Simulation summary

formula  symmetry  method  volume per atom [Å3/atom]  expt.
GeIrLu  Pnma  r²SCAN+rVV10  17.6  volume = 17.65 Å³/atom (diffraction)
Hg2InTe4Tl  I-42m  r²SCAN+rVV10  33.5  -
GeO4Zn2  I-42d  r2SCAN meta-GGA  12.0  GeO4Zn2 (R-3): volume = 13.41 Å³/atom (diffraction)
Pt3Th  I4/mmm  r2SCAN meta-GGA  19.0  -
CsHI2Cl2  C2/m  vdW-DF-cx  33.5  -
LaSiTc  P4/nmm  DFT (PBEsol)  21.2  -
O7STe2  Pmn21  r²SCAN+rVV10  14.2  volume = 14.33 Å³/atom (diffraction)
hexagonal Al2CaO4  -  r2SCAN meta-GGA  12.8  Al2CaO4 (P21/c): volume = 12.76 Å³/atom (diffraction)
B2FHO4Pb  P1  r²SCAN+rVV10  9.7  -
PtRa2  R-3m  r2SCAN meta-GGA  49.3  -
NaBP2O7  Cmce  r²SCAN+rVV10  14.1  -
CNO3Ta  P4mm  r²SCAN+rVV10  16.5  -
I2Pb  P42/nmc  rev-vdW-DF2  41.5  I2Pb (R-3m): volume = 41.84 Å³/atom (diffraction)
CsCuO2  Cmcm  r²SCAN+rVV10  21.4  volume = 21.59 Å³/atom (diffraction)
Al2HfO5  P2/m  r2SCAN meta-GGA  13.3  -
CsCuSe4  P212121  r²SCAN+rVV10  28.6  -